Crystal  Symmetry  Case  Method  Remark  Result  measured
Si8C3Ge5  Cm  +1.2% biaxial strain in the (001) plane  GFN1-xTB (tight binding)  -  density of electronic states g(E) within roughly 0.4 eV on either side of the Fermi level 0.176 states/eV per atom; total energy per atom referenced to zero strain 3.289 meV atom⁻¹; mean biaxial stress (tension positive) 2.279 GPa  -
TaMoW2S8  P3m1  -  PBE+D3(BJ)  doubtful  density of electronic states g(E) within roughly 0.4 eV on either side of the Fermi level 0.173 states/eV per atom  -
Pt3TiSSe7  Pm  at 3 GPa  LDA  doubtful  density of electronic states g(E) within roughly 0.4 eV on either side of the Fermi level 0.269 states/eV per atom  -
Mn2Ti Laves phase  -  +3% strain along the [1-100] axis, no transverse cell relaxation  rSCAN  -  density of electronic states g(E) within roughly 0.4 eV on either side of the Fermi level 1.227 states/eV per atom  -
ZrWSn2S8  C2/m  +1.12% shear strain between [010] and [001]  r2SCAN  -  density of electronic states g(E) within roughly 0.4 eV on either side of the Fermi level 0.357 states/eV per atom; total energy per atom referenced to zero strain 0.163 meV atom⁻¹; tangential stress 0.200 GPa  -
NiFe  Fmmm  -  PBEsol  -  density of electronic states g(E) within roughly 0.4 eV on either side of the Fermi level 1.002 states/eV per atom; near-EF spin polarization -31.68 %; maximum spin magnetic moment on a single atom 2.587 μ_B; ΔE relative to the Pmmn configuration -14.81 meV atom⁻¹  NiFe (alloy, Fm-3m): ordered moment = 2.6 μB (for Fe, neutron diffuse scattering)
Al5Co  R-3c  -  BLYP  -  density of electronic states g(E) within roughly 0.4 eV on either side of the Fermi level 0.561 states/eV per atom  -
Ta2N2PCl  Pc  -1% biaxial strain in the (010) plane  PBE  -  density of electronic states g(E) within roughly 0.4 eV on either side of the Fermi level 0.274 states/eV per atom; total energy per atom referenced to zero strain 2.690 meV atom⁻¹; mean biaxial stress (tension positive) -2.879 GPa  -
Sn4S5Se3  Pm  on the lattice of W4S5Se3  PBE+D3(BJ)  -  density of electronic states g(E) within roughly 0.4 eV on either side of the Fermi level 0.359 states/eV per atom  -
W3NbS8  P-6m2  ε_[0001] = -1%, uniaxial  GFN1-xTB (tight binding)  -  density of electronic states g(E) within roughly 0.4 eV on either side of the Fermi level 0.261 states/eV per atom; total energy per atom referenced to zero strain 0.486 meV atom⁻¹; σ (uniaxial, tension positive) -0.908 GPa  -
Co7Ti4Ge3Si3  R3m  (0001) biaxial strain, ε = -3%  LDA  doubtful: the average over energy may be far from the value at the Fermi level itself, and can even change the other way  density of electronic states g(E) within roughly 0.4 eV on either side of the Fermi level 0.722 states/eV per atom  -
TaMo3S8  Pmm2  -1.6% uniaxial strain along [001]  PBE+D3(BJ)  -  density of electronic states g(E) within roughly 0.4 eV on either side of the Fermi level 0.233 states/eV per atom; total energy per atom referenced to zero strain 3.212 meV atom⁻¹; σ (uniaxial, tension positive) -3.519 GPa  -